DFT results

optB88-vdW gives WCl6 (R-3) a formation enthalpy of -1.1 eV/atom. In experiments on it, the formation enthalpy is -593.7 kJ/mol, or -0.879 eV/atom (298.15 K).
r2SCAN predicts that foordite tin niobate has a formation enthalpy of -2.6 eV/atom.
BLYP predicts that C14 TiCr2 (P63/mmc) has a formation enthalpy of -0.1 eV/atom.
PBE0 predicts that orthorhombic potassium triniobate (KNb3O8) (Cmcm) has a formation enthalpy of -2.7 eV/atom.
OFR2 gives rhombohedral sodium lutetium sulfide (NaLuS2) (R-3m) a formation enthalpy of -1.9 eV/atom.
HSE06 predicts that orthorhombic cerium monosilicide (CeSi) (Pnma) has a formation enthalpy of -0.9 eV/atom.
r2SCAN+D4 predicts that orthorhombic Zn4Si2O7(OH)2·H2O (Imm2) has a formation enthalpy of -1.9 eV/atom. Measurements on it find a formation enthalpy of -3865 kJ/mol for Zn4Si2H4O10 (298.15 K, melt solution calorimetry).
vdW-DF2 predicts that orthorhombic Mg10Si3O14(OH)4 (Pnn2) has a formation enthalpy of -2.7 eV/atom. As measured, Mg10Si3O14(OH)4 (superhydrous B, Pnnm) has a formation enthalpy of -9328 kJ/mol (298 K, drop-solution calorimetry).
PBEsol gives rhombohedral chromium(III) bromide a formation enthalpy of -0.8 eV/atom. Experimentally, it has a formation enthalpy of -427 kJ/mol, or -1.11 eV/atom (298 K).
OFR2 predicts that body-centered orthorhombic beryllium hydride has a formation enthalpy of -0.1 eV/atom. In the lab, BeH2 (phase not stated) shows a formation enthalpy of -19 kJ/mol (298 K).
PBE0 predicts that NdGaO3 (Pnma) has a formation enthalpy of -2.8 eV/atom.
optB88-vdW predicts that Cs2AgF4 (Cmce) has a formation enthalpy of -2.3 eV/atom.
revPBE gives orthorhombic calcium magnesium silicide (CaMgSi) (Pnma) a formation enthalpy of -0.4 eV/atom.
r2SCAN+D4 gives rock-salt SrO (Fm-3m) a formation enthalpy of -3.0 eV/atom. In the lab, SrO (Fm-3m) shows a formation enthalpy of -141.1 kcal/mol (NaCl type).
MACE-MPA-0 (a learned potential that was trained on PBE), at its own relaxed structure and not DFT's gives L12 FePt3 (Pm-3m) a formation enthalpy of -0.2 eV/atom. Experiment gives it a formation enthalpy of -0.214 eV per atom (give or take 0.024).
HSE06+D3 gives tetragonal TlInTe2 (I4/mcm) a formation enthalpy of -0.4 eV/atom.
HSEsol predicts that L21 Ni2MnIn has a formation enthalpy of -0.3 eV/atom. In the lab, it shows a formation enthalpy of -98 kJ/mol, or -0.254 eV per atom (give or take 0.021, by direct reaction calorimetry).
PBE predicts that monoclinic Pb3Bi(PO4)3 (Cc) has a formation enthalpy of -1.9 eV/atom.
r2SCANh predicts that rhombohedral LiBaB9O15 (R-3c) has a formation enthalpy of -2.7 eV/atom.
r2SCAN predicts that bixbyite indium sesquioxide (Ia-3) has a formation enthalpy of -1.9 eV/atom. Measurements on it find a formation enthalpy of -925.79 kJ/mol (cubic, 298.15 K).
BLYP gives Bi4GeTe7 (P-3m1) (remark: it relaxed far from the starting structure) a formation enthalpy of -0.2 eV/atom. When Bi4GeTe7 (P-3m1) is measured, the formation enthalpy is -191 kJ/mol (quantitative DTA).
BEEF-vdW, with its ensemble's spread gives phenacite-type lithium tungsten oxide a formation enthalpy of -2.3 eV/atom. Experimentally, Li2WO4 (R-3) has a formation enthalpy of -1603.7 kJ/mol (hexagonal, 298 K).
r2SCAN gives K2AgVS4 (Fddd) a formation enthalpy of -1.1 eV/atom.
r2SCANh predicts that orthorhombic CsPbI2Br (Pnma) has a formation enthalpy of -1.3 eV/atom.